r²SCAN predicts that FeSbO4 (P2/c) has a mean atomic volume of 10.9 A^3/atom. r2SCAN+rVV10 gives RaTlO₂Br (#99) a mean atomic volume of 24.8 A^3/atom. r²SCAN gives Tl₃ReO₂C₄N₄ (#2) a mean atomic volume of 20.3 A^3/atom. As measured, SnPd (Pnma) has a volume of 18.74 Å³/atom (diffraction). r²SCAN gives SnPd (#187) a mean atomic volume of 20.5 A^3/atom. PBEsol predicts that SnCo₂Fe₂Ti₃ (#166) has a mean atomic volume of 13.0 A^3/atom. PBE predicts that MnNiPt (Pmma) has a mean atomic volume of 13.4 A^3/atom. r²SCAN predicts that PdNiAs (#44) (spin polarisation off) has a mean atomic volume of 14.2 A^3/atom. optB86b-vdW predicts that BiYTe₃ (#160) has a mean atomic volume of 34.0 A^3/atom. r²SCAN gives Pb₂Pd₃S₂ (#74) a mean atomic volume of 20.9 A^3/atom. In the lab, TaSe2 (P63/mmc) shows a volume of 21.58 Å³/atom (diffraction). rev-vdW-DF2 gives 2H-TaSe2 (P63/mmc) a mean atomic volume of 21.8 A^3/atom. r2SCAN+U predicts that VCaLiO₄ (#74) has a mean atomic volume of 12.1 A^3/atom. PBE+U predicts that Re₃MnLiO₁₂ (#6) has a mean atomic volume of 23.6 A^3/atom. PBE predicts that KMgBi (P4/nmm) has a mean atomic volume of 34.5 A^3/atom. r²SCAN predicts that Sr2GaAsO6 (Fm-3m) has a mean atomic volume of 11.2 A^3/atom. Experiment gives Tl3CoCl5 (I4/mcm) a volume of 28.62 Å³/atom (diffraction). r2SCAN+U+rVV10 gives Tl3CoCl5 (P2221) a mean atomic volume of 26.6 A^3/atom. r²SCAN predicts that Th₂FeSe₅ (#15) has a mean atomic volume of 24.7 A^3/atom. PBE predicts that USiSe (#139) has a mean atomic volume of 20.8 A^3/atom. r²SCAN gives KNpO4 (P4/nmm) a mean atomic volume of 16.1 A^3/atom. r²SCAN gives CuYBaS₃ (#63) a mean atomic volume of 23.1 A^3/atom. r²SCAN predicts that Ni₅Ca₄Si₁₀ (#71) has a mean atomic volume of 16.0 A^3/atom. r²SCAN predicts that Ni₂NaSe₂ (#139) has a mean atomic volume of 18.4 A^3/atom. In the lab, CaGeO3 (Pnma) shows a volume of 10.32 Å³/atom (diffraction). HSE06 gives CaGeO₃ (#148) a mean atomic volume of 11.6 A^3/atom. r2SCAN+rVV10 predicts that K₆Mg₅C₈O₂₄ (#148) has a mean atomic volume of 11.2 A^3/atom. r²SCAN predicts that Tm₄La₂O₉ (#148) has a mean atomic volume of 16.4 A^3/atom. r²SCAN predicts that Sc2Ti3Ni9In5 (C2) has a mean atomic volume of 15.0 A^3/atom. PBE predicts that Ni3Sn-type InNi₃ has a mean atomic volume of 13.1 A^3/atom. r²SCAN gives NaCuZnS2 (P2/m) a mean atomic volume of 17.8 A^3/atom. r²SCAN gives OsMnThGe₂ (#119) a mean atomic volume of 18.3 A^3/atom. r2SCAN+U gives VMnCs₂F₆ (#123) a mean atomic volume of 16.0 A^3/atom. r2SCAN+rVV10 predicts that TaAg₃S₄ (#215) has a mean atomic volume of 27.2 A^3/atom. r²SCAN gives AgAc₂O₄ (#139) a mean atomic volume of 16.2 A^3/atom. PBE gives Sn₅Pb₄Cs₄ (#107) a mean atomic volume of 48.7 A^3/atom.